r2SCAN+rVV10 predicts that CrPS (Pmn2₁, no. 31) has a m*_DOS,e of 1.02 mₑ, an electron effective mass in the lightest direction of 0.40 mₑ, a maximum directional electron effective mass of 2.24 mₑ, a CB to CB+1 separation ΔE at the CBM k-point of 0.15 eV, a hole DOS mass of 0.52 mₑ and a minimum eigenvalue of the hole effective-mass tensor of 0.37 mₑ.
r2SCAN, from the optical spectrum gives SrPdIn₂ (Cmcm, no. 63) a Drude plasma frequency of 4.42 eV.
linear response in PBEsol gives Ba₃Sr (Pm-3m, no. 221) an electron-phonon coupling constant λ of 0.48.
r²SCAN predicts that Ba₆CdSn₃Nb₂O₁₈ (P-3m1, no. 164) has a magnetization M of 0.0 Bohr magnetons per atom.
r2SCAN+rVV10 predicts that NaLi₃I₄ (P3m1, no. 156) has a largest squared coupling factor of the longitudinal thickness mode of 4.7 %, a largest d_33 over all crystal orientations of 20.5 pC/N, a maximum longitudinal piezoelectric stress coefficient of 0.23 C/m², a largest thin-film transverse piezoelectric coefficient e31,f of 0.25 C/m², a g_33,max of 392.0 mV m/N and a maximum piezoelectric energy-harvesting FOM (e31,f)²/(ε_0ε_r) of 1.3 GPa.
r²SCAN gives LiMgPt (F-43m, no. 216) a mean interband contribution to Im ε between 800 and 2500 nm of 14.2, a volume-normalized absorption cross-section of a small spherical particle in water, averaged over λ = 700–1350 nm of 7.7 μm² per μm³ and a volume-normalized absorption cross-section of a small spherical particle in water, averaged over λ = 400–700 nm of 25.4 μm² per μm³.
r2SCAN+rVV10 gives CaI₃(SCN) (P2₁/m, no. 11) (remark: without LO-TO splitting) a highest-frequency Γ mode without LO–TO splitting of 2184 cm⁻¹.
r²SCAN predicts that Rb₂P₃ (Fddd, no. 70) has a cell volume per atom of 32 Å^3/atom. In the lab, Rb2P3 (Fmmm) shows a volume of 31.77 Å³/atom (diffraction).